DFT results

crystal  space group  method  compression modulus [GPa]  expt.
MoP2  Pm  PBEsol  102  MoP2 (Cmc21): bulk modulus = 238 GPa (equation-of-state fit to compression data)
Sr2LaN2  R-3m  r2SCAN+rVV10  44  -
W3Te2Se4  Cmcm  r2SCAN  31  -
cubic perovskite KPaO3  -  r2SCAN+rVV10  147  -
NbRh4Zn2Ga  P4/mmm  r2SCAN  216  -
Sc6Ni13Pt3Si7  R3m  r2SCAN  178  -
GaZr2NS2  P-3m1  r2SCAN  82  -
LiInHfZrS6  C2/c  r2SCAN+rVV10  55  -
LaSi  Cmcm  r2SCAN+rVV10  72  -
CaMg3Te4  P-3m1  r2SCAN+rVV10  27  -
La2W3O12  C2/c  r2SCAN  62  bulk modulus = 63.4 GPa (powder, diamond-anvil-cell XRD to 6 GPa)
KSc(CO3)2  R-3c  r2SCAN  52  -
KSc3As2Te2  R-3m  r2SCAN  54  -
Ru3Pt  P-6m2  r2SCAN  315  -
Ti5Al11  C2/m  r2SCAN  116  -
LaAlN2  P3121  r2SCAN+rVV10  153  -